InLiS2 [P3m1] by r2SCAN -> calculated Eg^dir 2.99 eV [measured: InLiS2 (Pna21): band gap = 3.57 eV (298 K)]
Be2GeSiN4 [I-4] by HSE06 -> calculated Eg^dir 4.83 eV
CsYZnTe3 [Cmcm] by HSE06+D3 -> calculated Eg^dir 2.06 eV, calculated band gap including spin-orbit coupling 1.73 eV, density 5.51 g/cm3, E_compound − E_competing phases -17 meV/atom [measured: density = 5.229 g/cm³ (orthorhombic, 153 K, X-ray density)]
SnCdCu2Se2S2 [C2] by HSE06 -> calculated Eg^dir 0.95 eV, calculated band gap including spin-orbit coupling 0.92 eV, density 5.21 g/cm3, E_compound − E_competing phases 3 meV/atom
BiNaGeTe3 [P3m1] by HSE06+D3 -> calculated Eg^dir 1.47 eV, calculated band gap including spin-orbit coupling 0.29 eV, density 6.64 g/cm3, E_compound − E_competing phases 19 meV/atom
BiSb3Se6 [R3m] by HSE06 -> calculated Eg^dir 0.67 eV, calculated band gap including spin-orbit coupling 0.39 eV
V16Ti7ZrO56 [R-3] by HSE06 -> calculated Eg^dir 3.55 eV, calculated band gap including spin-orbit coupling 3.55 eV
SnNa2Se3 [P21/c] by HSE06 -> calculated Eg^dir 2.30 eV
BaSr2GaO4F [I4/mcm] by HSE06 -> calculated Eg^dir 5.85 eV
Mg3CaO4 [Pm-3m] by HSE06 -> calculated Eg^dir 5.35 eV
K2SO4 [Pnma] by HSE06 -> calculated Eg^dir 7.14 eV, density 2.60 g/cm3, E_compound − E_competing phases -187 meV/atom [measured: density = 2.663 g/cm³ (arcanite, synthetic)]
gunningite (ZnSO4·H2O) by HSE06 -> calculated Eg^dir 6.71 eV
AgRbSe4 [P212121] by HSE06 -> calculated Eg^dir 1.95 eV, calculated band gap including spin-orbit coupling 1.92 eV [measured: band gap = 1.58 eV (optical diffuse reflectance)]
ZrNF [R-3m] by HSE06 -> calculated Eg^dir 3.19 eV, calculated band gap including spin-orbit coupling 3.19 eV
Sn2CdBeP4 [I-4] by r2SCANh -> calculated Eg^dir 1.71 eV, calculated band gap including spin-orbit coupling 1.65 eV, density 4.47 g/cm3, E_compound − E_competing phases 29 meV/atom
Mg3BN3 [P4/mmm] by HSE06 -> calculated Eg^dir 1.50 eV
Ge5Te4S [Imm2] by HSE06 -> calculated Eg^dir 0.68 eV
Ca2Ge [Pnma] by HSE06 -> calculated Eg^dir 0.71 eV, calculated band gap including spin-orbit coupling 0.70 eV
MgBeO2 [Pna21] by HSE06 -> calculated Eg^dir 6.55 eV
Ta2Mg4O9 [P3c1] by HSE06 -> calculated Eg^dir 6.00 eV, calculated band gap including spin-orbit coupling 5.75 eV
BaSe2 [C2/c] by HSE06 -> calculated Eg^dir 1.72 eV, calculated band gap including spin-orbit coupling 1.59 eV
SiSe2 [P42/nmc] by HSE06+D3 -> calculated Eg^dir 2.12 eV, calculated band gap including spin-orbit coupling 1.80 eV, density 4.42 g/cm3, E_compound − E_competing phases 43 meV/atom [measured: SiSe2 (Ibam): density = 3.65 g/cm³; SiSe2 (phase not stated): band gap = 2.4 eV]
AlOF [Pnma] by HSE06 -> calculated Eg^dir 7.30 eV, density 3.40 g/cm3, E_compound − E_competing phases 76 meV/atom
MoBi2O6 [C2/m] by HSE06 -> calculated Eg^dir 2.79 eV, calculated band gap including spin-orbit coupling 2.48 eV [measured: MoBi2O6 (Pca21): band gap = 2.7 eV (approximate value)]
Sn3Ba2O8 [C2/m] by HSEsol -> calculated Eg^dir 4.50 eV, density 6.16 g/cm3, E_compound − E_competing phases 45 meV/atom
Nb4Sr5O15 [P-3m1] by HSE06 -> calculated Eg^dir 4.09 eV [measured: Nb4Sr5O15 (P-3c1): optical gap = 4.04 eV (at an unstated temperature, from the onset of diffuse reflectance, on a powder)]
B-type Sc2O3 [C2/m] by HSE06 -> calculated Eg^dir 5.52 eV [measured: Sc2O3 (Ia-3): band gap = 5.9 eV (single crystal)]
Sr4GeN4 [C2/c] by HSE06 -> calculated Eg^dir 2.07 eV, calculated band gap including spin-orbit coupling 1.98 eV
CdMg2O3 [P-3m1] by HSE06 -> calculated Eg^dir 3.83 eV
PbAg2O2 [C2/c] by HSE06 -> calculated Eg^dir 2.51 eV, calculated band gap including spin-orbit coupling 2.06 eV
Ba2Zn2As2O11Te [P21/c] by HSE06 -> calculated Eg^dir 5.40 eV
CaO2 [I4/mmm] by HSE06 -> calculated Eg^dir 5.05 eV